Formula	Space group	Theory	Remark	Result	experimental value
Li5CoN3	C2/m	r2SCAN	-	calculated direct band gap 0.66 eV	-
NaCaCu2P2	P63/mmc	r2SCAN	-	formation energy per atom -0.69 eV atom⁻¹	-
CsNa2FeF6	C2/m	r2SCAN+U	-	calculated density 3.04 g/cm3; formation energy with respect to competing phases 176 meV/atom	-
Cs4BaEuTe4	I222	PBE	-	formation energy per atom -1.25 eV atom⁻¹	-
Pb3S2Br2	R-3m	r2SCAN+rVV10	-	net magnetization 0.00 Bohr magnetons per atom	-
CoAl3O6	R3	r2SCAN	-	atomic volume 8.5 A^3/atom	-
RbCrZrF7	Amm2	r2SCAN+U	-	net magnetization 0.00 Bohr magnetons per atom	-
CsCuI2	C2/c	r2SCAN+rVV10	-	calculated density 4.86 g/cm3; formation energy with respect to competing phases 26 meV/atom; cohesion energy 2.93 eV atom⁻¹	-
U2TaC3	R-3m	the free ion's multiplets	-	effective magnetic moment of the free f ion at room temperature 3.7 Bohr magnetons	-
BiRhO3	Pnma	r2SCAN	-	formation energy per atom -1.07 eV atom⁻¹	-
Cu2ZnSiTe4	I-4	HSEsol	-	calculated energy gap 1.36 eV	Cu2ZnSiTe4 (stannite, I-42m): band gap = 1.47 eV (300 K, direct)
CsKVF7	Pmmn	r2SCAN+U	-	formation energy per atom -2.95 eV atom⁻¹	-
K3LiTi4O10	Cmcm	r2SCAN+rVV10	-	formation energy per atom -2.98 eV atom⁻¹	-
NaRh(CN)2	Cm	r2SCAN	-	calculated energy gap 2.14 eV	-
Rb2CoCl2F4	I4/mmm	r2SCAN+U	the magnetic order is undecided	maximum local moment m_max 1.05 Bohr magnetons; magnetization 0.00 T; energy change from FM to the most stable non-FM ordering 0.0 meV per magnetic atom	-
Sb2C6AsF9	P1	r2SCAN+rVV10	-	atomic volume 13.8 A^3/atom	-
CrGeO4	I41/a	HSE06	-	atomic volume 9.3 A^3/atom	-
KYS2	P63/mmc	HSE06	-	calculated energy gap 3.33 eV	KYS2 (R-3m): band gap = 4.01 eV (doped, band edge in photoluminescence excitation)
YRhIr	Imma	r2SCAN	-	modulus of elasticity in shear 80 GPa; modulus of elasticity in tension 210 GPa	-
RaBaZr2O6	Fm-3m	r2SCAN	-	net magnetization 0.00 Bohr magnetons per atom	-
magnesium nitride chloride (Mg2NCl)	R-3m	PBEsol	-	mean linear thermal expansion coefficient at room temperature (full QHA, PBEsol) 18.9 10⁻⁶/K; fraction of the positive thermal expansion canceled by negative-Grüneisen modes at room temperature (PBEsol) 0.0 %	-
TiTa3B2N2	Amm2	r2SCAN	-	net magnetization 0.00 Bohr magnetons per atom	-
HgCdTe2	P-4m2	PBE	-	atomic volume 36.5 A^3/atom	-
Na5GaO4	Pmmn	HSE06	-	calculated direct band gap 3.92 eV	-